First-principles data

WRuIr2 [Ama2] / r2SCAN / unscreened Drude ħω_p: 4.85 eV / lowest bare plasma energy over all polarisations: 4.56 eV / solar absorptance of an opaque sample: 39 % / visible light transmittance of a 10 nm film: 9 % / width of the hyperbolic region: 0.00 eV / mean interband ε″ (800–2500 nm): 37
In₂MoO₄(TeO₃)₂ [P2₁/c] / HSE06 / calculated electronic band gap: 3.92 eV
SrGaNbO₅ [C2/c] / HSE06 / calculated minimum direct energy gap: 4.62 eV / calculated band gap with SOC: 4.56 eV
BiHfTaO6 [P-31c] / r2SCAN / avg. Bader vol. (Bi): 18.0 Å^3 / avg. Bader vol. (Hf): 10.0 Å^3 / avg. Bader vol. (Ta): 9.0 Å^3 / avg. Bader vol. (O): 14.4 Å^3
K₃HoSi₂O₇ [P6₃/mcm] / r2SCAN (remark: 4f levels left out) / calculated minimum direct energy gap: 4.31 eV
C₁₄H₁₀S₅ [P-1] / r2SCAN / E_g (r2SCAN, no SOC): 2.27 eV
Ra₄YIr₃O₁₂ [R-3m] / r2SCAN / avg. Bader vol. (Ra): 25.6 Å^3 / avg. Bader vol. (Y): 11.8 Å^3 / avg. Bader vol. (Ir): 11.5 Å^3 / avg. Bader vol. (O): 12.9 Å^3
CH₆MnN₁₀ [P2₁/c] / r²SCAN+rVV10 / volume: 10.6 Å3/atom; vs experiment: volume = 11.11 Å³/atom (200 K, diffraction)
ZrVBr₆ [P-31m] / r²SCAN+U+rVV10 / mean V spin moment together with the spin it induces in its surroundings: 3 μ_B
Cs₃MgBr₅ [I4/mcm] / r²SCAN + SOC / valence-band spin splitting: 0.00 meV / spin-splitting parameter α of the valence band: 0.00 eV Å / spin splitting Δ_CB: 0.00 meV / coefficient α of the linear-in-k spin splitting in the conduction band: 0.00 eV Å
ScMgSn [I4/mmm] / r2SCAN / Fermi-level density of states g(E_F) in the presence of SOC: 0.32 per eV per atom
YScSe₂ [R-3m] / r2SCAN / formation enthalpy: -1.90 eV/atom
Cu₃GeTe₄ [I-42m] / r²SCAN+rVV10 / volume: 25.8 Å3/atom
Fe₆Rh₅Ir [Immm] / r²SCAN + SOC / magnetocrystalline anisotropy K: 0.44 MJ/m³ / E_MAE: 0.074 meV per magnetic atom / anisotropy field B_a: 0.58 T / magnetic hardness parameter κ: 0.39 / upper bound on (BH)_max: 613 kJ/m³ / spin magnetisation: 1.91 T
TaNbMn2 [P4/mmm] / r2SCAN / C11: 390 GPa / C12: 213 GPa / C13: 124 GPa / C33: 480 GPa / C44: 88.7 GPa / C66: 178 GPa
Ag₂CrF₇ [C2/c] / r²SCAN+U / occupation n_4d per Ag atom: 9.6 / barycentre of the filled part of the Ag 4d band referenced to the valence band edge E_v: -1.68 eV / occupation n_3d per Cr atom: 3.7 / barycentre of the filled part of the Cr 3d band referenced to the valence band edge E_v: -3.78 eV / occupation n_2p per F atom: 5.6 / barycentre of the filled part of the F 2p band referenced to the valence band edge E_v: -3.84 eV
Cs₂Cu₃NiF₁₀ [P-1] / r²SCAN+U / hole effective mass along a direction 20° from [110]: 2.9 mₑ / hole effective mass at 17° from the b axis: 14 mₑ
ZnSc₂O₄ [Fd-3m] / r²SCAN shifted to the HSE06 gap / n_∞: 1.95 / electronic contribution to the dielectric constant: 3.82 / RI at 589 nm: 1.99 / Abbe's number: 38 / photon energy at which the direct absorption coefficient reaches 1 μm⁻¹: 4.91 eV / calculated absorption onset relative to the band gap: 0.02 eV
SrCo2AsN [Cmcm] / r2SCAN / strontium electric field gradient (V_zz): -5.26 ×10²¹ V/m² / strontium electric field gradient (EFG) asymmetry parameter: 0.63 / absolute value of eQV_zz/h at the strontium nucleus: 38.8 MHz / highest Sr NQR frequency: 6.26 MHz / cobalt electric field gradient (V_zz): 4.11 ×10²¹ V/m² / cobalt electric field gradient (EFG) asymmetry parameter: 0.08
ordered Hf₀.₂Ti₀.₈Ru [P4/mmm] / r2SCAN / worst-axis resistivity scaling figure of merit ρ_0 × λ: 21.5 ×10⁻¹⁶ Ω m²
AgGaSeS [I2₁2₁2₁] / r2SCAN / c-axis hole mass m_h,c: 0.68 mₑ / hole effective mass along b: 1.1 mₑ / a-axis hole mass m_h,a: 1.2 mₑ
Zr3NiCuAuAl3 [P-6] / r2SCAN / ε_2^inter(3 eV): 13 / ε_2^inter(5 eV): 8.7
Ca4InO5 [I4/m] / r2SCAN / magnetization M: 0.00 Bohr magnetons per atom
SrPd₃Si [P4/nmm] / r2SCAN / width of the hyperbolic region: 0.00 eV / mean interband ε″ (800–2500 nm): 31